PbHgSe2 [P-4m2] was studied in PET-OMAD-S (machine-learned potential), where its mean atomic volume equals 33.5 Å3/atom.
ordered TaNbCTe0.5S0.5 [Pmm2] (+3% uniaxial strain parallel to [010]) was studied in revPBE, where its mean atomic volume equals 15.3 Å3/atom.
TiO2 [P42/nmc] (under 8 GPa) was studied in GFN1-xTB (tight binding) (remark: doubtful: it relaxed to a cell whose proportions differ from the given one's by over 8%), where its mean atomic volume equals 8.9 Å3/atom. Experimentally, TiO2 (P42/mnm) at ambient pressure has a volume of 10.40 Å³/atom (diffraction).
AlTi3Ni4 [Im-3m] was studied in MACE-MPA-0 (machine-learned potential), where its mean atomic volume equals 13.3 Å3/atom.